Calculated properties

MS2 run on cubic AuMn intermetallic (Pm-3m, #221) (remark: not the ground state) finished: total magnetic moment per atom = 2.15 μB/atom
LDA run on tetragonal hafnium zirconium tantalum oxide (HfZr2TaO8) (P-4m2, #115), -2% (100) biaxial strain (remark: doubtful) finished: near-Fermi-level density of states (DOS, window half-width ≈ 0.4 eV) = 0.296 states/eV per atom
PBEsol run on WC-type niobium nitride (remark: without LO-TO splitting) finished: top zone-centre optical mode = 541 cm-1
RPBE run on TiMoN2 (P-6m2) finished: atomic volume = 10.0 Å³/atom
r2SCAN run on orthorhombic titanium tin oxide (Ti2Sn3O10) (Cmmm, #65) finished: atomic volume = 11.4 Å³/atom
PBEsol run on rock-salt calcium telluride, uniaxial [001] strain of -2% finished: atomic volume = 30.8 Å³/atom; vs observed: unstrained CaTe (Fm-3m): volume 31.93 Å³/atom (diffraction)
r2SCAN run on In4Se3S, sheet, +0.8% biaxial strain in its plane (remark: doubtful) finished: ionization energy = 6.22 eV
PET-OMat-S (machine-learned potential) run on orthorhombic tantalum hafnium zirconium silicide (Ta3Hf4ZrSi8) (Pmm2, #25) finished: atomic volume = 17.2 Å³/atom
PET-OMat-S (machine-learned potential) run on rhombohedral copper manganese vanadium oxide (Cu2Mn3VO8) (R-3m, #166) (remark: without LO-TO splitting) finished: top zone-centre optical mode = 558 cm-1
PBEsol run on SnMoS2Se2, sheet finished: calculated energy band gap = 0.00 eV
r2SCAN run on ScSbSeTe2, sheet, strained +1% along both in-plane axes finished: lowest zone-centre optic mode frequency (negative when imaginary) = 48.12 cm-1
rVV10 run on trigonal tin platinum sulfide (SnPtS4) (P-3m1, #164), +0.75% (0001) biaxial strain finished: calculated min. direct gap = 1.205 eV
PET-OMat-S (machine-learned potential) run on Ti3Si3N8 (Pm) finished: formation enthalpy = -1.17 eV atom⁻¹
MACE-MPA-0 (machine-learned potential) run on Hf7ZrN8 (P-6m2), +2% biaxial strain in the (10-10) plane finished: atomic volume = 12.1 Å³/atom
LDA run on Ta3Al2C3Si2 (R3m), -0.75% biaxial strain in the (10-10) plane finished: near-Fermi-level density of states (DOS, window half-width ≈ 0.2 eV) = 0.228 states/eV per atom
r2SCAN run on BaTlVO4 (Pnma) finished: largest on-site spin moment = 0.000 Bohr magnetons
rVV10 run on rock-salt tin monosulfide finished: calculated energy band gap = 0.00 eV; vs observed: SnS (orthorhombic, Pnma): band gap 1.1 eV (approximate)
MACE-MPA-0 (machine-learned potential) run on orthorhombic zirconia (Pbcn, #60), [100]–[001] shear strain: +2.25% finished: strain energy per atom = 2.086 meV atom⁻¹, shearing stress = 2.240 GPa
PBE run on orthorhombic Sn2CGe (Pmm2, #25) (remark: doubtful) finished: lattice parameter c = 6.474 Å
mBJ run on monoclinic yttrium gallium aluminum nitride (YGaAlN3) (Cm, #8), uniaxial [100] strain of -1.5% finished: conduction-band effective mass = 0.82 m_0
PBEsol run on rhombohedral Cu6Hg3As4S12 (R3, #146), uniaxial [0001] strain of -1.5% (remark: without LO-TO splitting) finished: top zone-centre optical mode = 369 cm-1
PBEsol run on monoclinic PtNiAu2 intermetallic (P2/m, #10) (remark: doubtful) finished: near-Fermi-level density of states (DOS, window half-width ≈ 0.4 eV) = 0.942 states/eV per atom, degree of spin polarisation around EF = -13.38 %
BLYP run on Pd3Cu3Si2 (Pmmm) finished: atomic volume = 14.2 Å³/atom
PET-OMat-S (machine-learned potential) run on DyFePt4 (P-6m2) finished: C44 = 39.66 GPa, ν_VRH = 0.352, longitudinal sound speed in the polycrystalline material = 3.889 km/s, polycrystalline transverse sound velocity = 1.860 km/s, Debye temperature (elastic) = 238.3 K